DFT results

- FeNiB in Ima2, #46, +2.4% (001) biaxial strain: PBE density of states within about 0.2 eV of the Fermi level 0.703 states/eV per atom, spin polarisation near the Fermi level -47.25 %, largest spin moment on one atom 2.183 μB, energy relative to the unstrained cell 10.20 meV/atom, mean in-plane stress, positive in tension 7.392 GPa
- stannite Cu2HgSiTe4 in I-42m, #121, -3.6% (001) biaxial strain: PBEsol (remark: without LO-TO splitting) top optical phonon 366 cm⁻¹
- In7P in P-6m2: PBE (remark: doubtful) density of states within about 0.2 eV of the Fermi level 0.535 states/eV per atom
- SrPbTi2O6 in P4/mmm, #123, +1.5% (001) biaxial strain: PBE energy relative to the unstrained cell 5.237 meV/atom, mean in-plane stress, positive in tension 4.582 GPa
- WVSe4, two-dimensional (2D) nanosheet: PBEsol net moment 0.12 μB per atom
- TiPt2PdSi4 in Pm, #6: PET-OMat-S (machine-learned potential) lowest optical phonon at the zone centre (negative if imaginary) 74.54 cm⁻¹
- ordered Hf0.75Ti0.25Si2 in C222, #21, +1% (001) biaxial strain: PBE volume 16.0 Å³ per atom
- ordered HfS0.5Se1.5 in P3m1, #156, +2% (0001) biaxial strain, out-of-plane dimension fixed: PBE+D3(BJ) lowest optical phonon at the zone centre (negative if imaginary) 21.36 cm⁻¹
- Cs2OsCl3Br3 in Fmm2, #42: PBEsol density of states within about 0.2 eV of the Fermi level 0.639 states/eV per atom, spin polarisation near the Fermi level -99.68 %, largest spin moment on one atom 1.300 μB
- Nb2MnCo3 in P63/mmc: PET-OMat-S (machine-learned potential) (remark: without LO-TO splitting) top optical phonon 357 cm⁻¹
- Cr2P in I41/amd, #141: PET-OMat-S (machine-learned potential) volume 12.6 Å³ per atom [experiment: Cr2P (Imm2): volume 12.10 Å³/atom (diffraction)]
- β-NaS, +3% (11-20) biaxial strain: PBE mean electron mass 0.45 electron masses